According to DFT (PBEsol), TaW3 [Fm-3m] (remark: without LO-TO splitting) has a highest-frequency Γ mode without LO–TO splitting of 205 cm⁻¹.
According to MACE-MPA-0 (machine-learned potential), ordered Zr0.25Ti0.75O2 [P2/m] (remark: without LO-TO splitting) has a highest-frequency Γ mode without LO–TO splitting of 768 cm⁻¹.
At the PET-OMat-S (machine-learned potential) level, Sn4SSe2Te [Pmmm] (remark: without LO-TO splitting) shows a highest-frequency Γ mode without LO–TO splitting of 155 cm⁻¹.
According to DFT (PBEsol), MgZn2S2Se [P3m1] (remark: without LO-TO splitting) has a highest-frequency Γ mode without LO–TO splitting of 356 cm⁻¹.
According to RPBE, CaF2-type PtAl2 (under biaxial strain of -1% in the (001) plane) (remark: without LO-TO splitting) has a highest-frequency Γ mode without LO–TO splitting of 289 cm⁻¹.
According to rigid-ion Morse (force field), BaSrTi2O6 [Cm] (under biaxial strain of -2% in the (001) plane) (remark: doubtful; without LO-TO splitting) has a highest-frequency Γ mode without LO–TO splitting of 703 cm⁻¹.
Experiment gives unstrained InS (Pnnm) a highest zone-centre phonon of 317.6 cm⁻¹ (single crystal, 300 K, Raman scattering). According to PET-MAD-S 1.6+D3(BJ) (machine-learned potential), InS [R3m] (keeping the InSe lattice) (remark: without LO-TO splitting) has a highest-frequency Γ mode without LO–TO splitting of 270 cm⁻¹.
According to DFT (PBE), ZrRuN2 [R-3m] (-2% biaxial strain in the (0001) plane) (remark: without LO-TO splitting) has a highest-frequency Γ mode without LO–TO splitting of 598 cm⁻¹.
According to DFT-LDA, a sheet of BiSbTe3 (remark: without LO-TO splitting) has a highest-frequency Γ mode without LO–TO splitting of 178 cm⁻¹.
At the DFT (PBEsol) level, In3P2As [Imm2] (remark: without LO-TO splitting) shows a highest-frequency Γ mode without LO–TO splitting of 322 cm⁻¹.
At the PET-MAD-S 1.6 (machine-learned potential) level, ordered Hf0.5Zr0.5 [P-6m2] (remark: without LO-TO splitting) shows a highest-frequency Γ mode without LO–TO splitting of 135 cm⁻¹.
Experimentally, unstrained Si3N4 (beta, P63/m) has a highest zone-centre phonon of 1045 cm⁻¹ (ceramic, 300 K, micro-Raman). According to PET-OMAD-S (machine-learned potential), willemite-II Si3N4 (-1% uniaxial strain parallel to [111]) (remark: without LO-TO splitting) has a highest-frequency Γ mode without LO–TO splitting of 920 cm⁻¹.